formula  space group  method  remark  cell volume per atom [Å^3/atom]  lab value
Ba4Zn2PNAs2  #6  PBEsol+D3(BJ)  -  27  -
ordered Ta2.5Nb0.5Te4  #6  PET-OMat-S (machine-learned potential)  -  26  -
Hg4Zn2Se3Te2S  Cm  DFT (r2SCAN)  -  29  -
Li3Hg2In3Se8  #81  vdW-DF2  -  30  -
ErNiAl  P-62m  SevenNet-l3i5 (machine-learned potential)  -  18  -
LuScMn3FeC4  #5  SOGGA11  -  11  -
Ca3Zn  #62  MACE-MPA-0 (machine-learned potential)  -  34  -
Rb2ZrCl6  #87  hybrid DFT (HSE06)  -  32  Rb2ZrCl6 (Fm-3m): volume = 29.29 Å³/atom (diffraction)
Cu2ZnSnS4  #121  DFT-PBEsol  -  19  Cu2ZnSnS4 (I-4): volume = 20.02 Å³/atom (293 K, diffraction)
ordered Sc2CS0.5Te0.25Se0.25  #44  DFT-PBEsol  -  16  -
γ-CsPbI3  -  DFT-PBEsol  -  44  volume = 47.46 Å³/atom (295 K, diffraction)
Hf2CrRh  #123  DFT-PBEsol  -  16  -
ordered MoOBr1.5Cl2.5  #1  rev-vdW-DF2  -  24  -
TiPt2Cu  #123  r2SCAN+SOC  -  14  -
ordered Hf0.8Zr0.2Se2  #12  r2SCAN+D3(BJ)  -  25  -
V6Cr5In  #71  DFT-PBEsol  -  13  -
La4PbGeI4  #12  rev-vdW-DF2  -  39  -
Sc4P3S  Cmmm  DFT-PBEsol  -  18  -
Ta2Nb2W5  #71  hybrid DFT (HSE06)  -  17  -
ZrCo2P2  Fmmm  DFT-PBEsol  doubtful: it relaxed to a cell whose proportions differ from the given one's by over 8%  12  -
Ca2SiTe4  #65  mBEEF  -  35  -
TaIrCuNi3  #160  DFT (r2SCAN)  -  12  -
AgS2TaO7  #63  rev-vdW-DF2  -  14  -
SrCa2Cu3O6  #12  HSE12s+SOC  -  12  -